{"formula": "Ti₅Al₂C₃", "sg": "R-3m", "case": "T = 300 K", "xc": "r2SCAN", "remark": "metallic, and in good metals electrons carry most of the heat; the lattice part leaves out scattering by electrons, so may be too high", "electronic thermal conductivity κe at 300 K estimated using the Wiedemann-Franz law [W m-1 K-1]": 46, "a-axis phonon thermal conductivity κph [W m-1 K-1]": 36, "phonon thermal conductivity along b [W m-1 K-1]": 36, "lattice thermal conductivity along the c axis [W m-1 K-1]": 13}
{"formula": "Nb₄N₅", "sg": "I4/m", "case": "T = 300 K", "xc": "r2SCAN", "remark": "metallic, and in good metals electrons carry most of the heat; the lattice part leaves out scattering by electrons, so may be too high", "electronic thermal conductivity κe at 300 K estimated using the Wiedemann-Franz law [W m-1 K-1]": 6.7, "lattice thermal conductivity along the a axis within a single 100 nm grain [W m-1 K-1]": 7.0, "κL along b in a single 100 nm grain [W m-1 K-1]": 7.0, "lattice thermal conductivity κL of an individual 100 nm crystallite along the c axis [W m-1 K-1]": 11}
{"formula": "In₃GeO₆", "sg": "Cmc2₁", "case": "T = 300 K", "xc": "r2SCAN", "remark": "metallic, and in good metals electrons carry most of the heat; the lattice part leaves out scattering by electrons, so may be too high", "electronic thermal conductivity κe at 300 K estimated using the Wiedemann-Franz law [W m-1 K-1]": 23, "a-axis phonon thermal conductivity κph [W m-1 K-1]": 3.3, "phonon thermal conductivity along b [W m-1 K-1]": 3.0, "lattice thermal conductivity along the c axis [W m-1 K-1]": 4.0}
{"formula": "RuB", "sg": "P-6m2", "case": "at 300 K", "xc": "r2SCAN", "remark": "metallic, and in good metals electrons carry most of the heat; the lattice part leaves out scattering by electrons, so may be too high", "electronic thermal conductivity κe at 300 K estimated using the Wiedemann-Franz law [W m-1 K-1]": 110, "lattice thermal conductivity κL [W m-1 K-1]": 80, "κL (isotopically pure) [W m-1 K-1]": 130, "lattice thermal conductivity at a crystallite size of 100 nm [W m-1 K-1]": 43, "lattice thermal diffusivity [mm²/s]": 26, "isochoric heat capacity Cv [MJ/(m³ K)]": 3.05, "heat-capacity-weighted anharmonic linewidth-to-frequency ratio in percent": 0.31}
{"formula": "InTe", "sg": "Fm-3m", "case": "at 300 K", "xc": "r²SCAN+rVV10", "remark": "metallic, and in good metals electrons carry most of the heat; the lattice part leaves out scattering by electrons, so may be too high", "Wiedemann–Franz estimate of the electron thermal conductivity in r2SCAN at 300 K [W m-1 K-1]": 30, "lattice thermal conductivity κL [W m-1 K-1]": 3.5, "κL (isotopically pure) [W m-1 K-1]": 3.6, "lattice thermal conductivity at a crystallite size of 100 nm [W m-1 K-1]": 3.0, "lattice thermal diffusivity [mm²/s]": 2.6, "isochoric heat capacity Cv [MJ/(m³ K)]": 1.38, "heat-capacity-weighted anharmonic linewidth-to-frequency ratio in percent": 2.5, "experiment": "InTe (I4/mcm): thermal conductivity = 1 W/(m K) (300 K)"}
{"formula": "ScTe", "sg": "P6₃/mmc", "case": "T = 300 K", "xc": "r2SCAN", "remark": "metallic, and in good metals electrons carry most of the heat; the lattice part leaves out scattering by electrons, so may be too high", "electronic thermal conductivity κe at 300 K estimated using the Wiedemann-Franz law [W m-1 K-1]": 9.0, "lattice thermal conductivity along the a axis within a single 100 nm grain [W m-1 K-1]": 2.7, "κL along b in a single 100 nm grain [W m-1 K-1]": 2.7, "lattice thermal conductivity κL of an individual 100 nm crystallite along the c axis [W m-1 K-1]": 4.6}
{"formula": "Ti₂InN MAX phase", "case": "T = 300 K", "xc": "r2SCAN", "remark": "metallic, and in good metals electrons carry most of the heat; the lattice part leaves out scattering by electrons, so may be too high", "electronic thermal conductivity κe at 300 K estimated using the Wiedemann-Franz law [W m-1 K-1]": 22, "lattice thermal conductivity κL [W m-1 K-1]": 19, "κL (isotopically pure) [W m-1 K-1]": 19, "lattice thermal conductivity at a crystallite size of 100 nm [W m-1 K-1]": 12, "lattice thermal diffusivity [mm²/s]": 7.9, "isochoric heat capacity Cv [MJ/(m³ K)]": 2.41, "heat-capacity-weighted anharmonic linewidth-to-frequency ratio in percent": 0.74}
{"formula": "fluorite-type CoSi2", "sg": "Fm-3m", "case": "at 300 K", "xc": "r2SCAN", "remark": "metallic, and in good metals electrons carry most of the heat; the lattice part leaves out scattering by electrons, so may be too high", "electronic thermal conductivity κe at 300 K estimated using the Wiedemann-Franz law [W m-1 K-1]": 81, "lattice thermal conductivity κL [W m-1 K-1]": 24, "κL (isotopically pure) [W m-1 K-1]": 24, "lattice thermal conductivity at a crystallite size of 100 nm [W m-1 K-1]": 16, "lattice thermal diffusivity [mm²/s]": 8.6, "isochoric heat capacity Cv [MJ/(m³ K)]": 2.79, "heat-capacity-weighted anharmonic linewidth-to-frequency ratio in percent": 0.82, "experiment": "thermal conductivity = 51 W/(m K) (ceramic, 350 K)"}
{"formula": "ordered NiGe₀.₂₅Si₀.₇₅", "sg": "P2₁/m", "case": "T = 300 K", "xc": "r2SCAN", "remark": "metallic, and in good metals electrons carry most of the heat; the lattice part leaves out scattering by electrons, so may be too high", "carrier thermal conductivity LσT at 300 K calculated with PBEsol [W m-1 K-1]": 74, "lattice thermal conductivity κL [W m-1 K-1]": 7.9, "κL (isotopically pure) [W m-1 K-1]": 8.0, "lattice thermal conductivity at a crystallite size of 100 nm [W m-1 K-1]": 5.1, "lattice thermal diffusivity [mm²/s]": 2.6, "isochoric heat capacity Cv [MJ/(m³ K)]": 3.00, "heat-capacity-weighted anharmonic linewidth-to-frequency ratio in percent": 1.2}
{"formula": "Ti₈ON₇", "sg": "Fm-3m", "case": "T = 300 K", "xc": "r2SCAN", "remark": "metallic, and in good metals electrons carry most of the heat; the lattice part leaves out scattering by electrons, so may be too high", "electronic thermal conductivity κe at 300 K estimated using the Wiedemann-Franz law [W m-1 K-1]": 23, "lattice thermal conductivity κL [W m-1 K-1]": 38, "κL (isotopically pure) [W m-1 K-1]": 40, "lattice thermal conductivity at a crystallite size of 100 nm [W m-1 K-1]": 15, "lattice thermal diffusivity [mm²/s]": 12, "isochoric heat capacity Cv [MJ/(m³ K)]": 3.21, "heat-capacity-weighted anharmonic linewidth-to-frequency ratio in percent": 1.1}
{"formula": "C11b MoGe₂", "case": "T = 300 K", "xc": "r2SCAN", "remark": "metallic, and in good metals electrons carry most of the heat; the lattice part leaves out scattering by electrons, so may be too high", "electronic thermal conductivity κe at 300 K estimated using the Wiedemann-Franz law [W m-1 K-1]": 27, "lattice thermal conductivity κL [W m-1 K-1]": 21, "κL (isotopically pure) [W m-1 K-1]": 32, "lattice thermal conductivity at a crystallite size of 100 nm [W m-1 K-1]": 15, "lattice thermal diffusivity [mm²/s]": 8.2, "isochoric heat capacity Cv [MJ/(m³ K)]": 2.57, "heat-capacity-weighted anharmonic linewidth-to-frequency ratio in percent": 0.36}
{"formula": "rock-salt ScS", "sg": "Fm-3m", "case": "T = 300 K", "xc": "r2SCAN", "remark": "metallic, and in good metals electrons carry most of the heat; the lattice part leaves out scattering by electrons, so may be too high", "electronic thermal conductivity κe at 300 K estimated using the Wiedemann-Franz law [W m-1 K-1]": 22, "lattice thermal conductivity κL [W m-1 K-1]": 48, "κL (isotopically pure) [W m-1 K-1]": 48, "lattice thermal conductivity at a crystallite size of 100 nm [W m-1 K-1]": 15, "lattice thermal diffusivity [mm²/s]": 23, "isochoric heat capacity Cv [MJ/(m³ K)]": 2.11, "heat-capacity-weighted anharmonic linewidth-to-frequency ratio in percent": 1.6}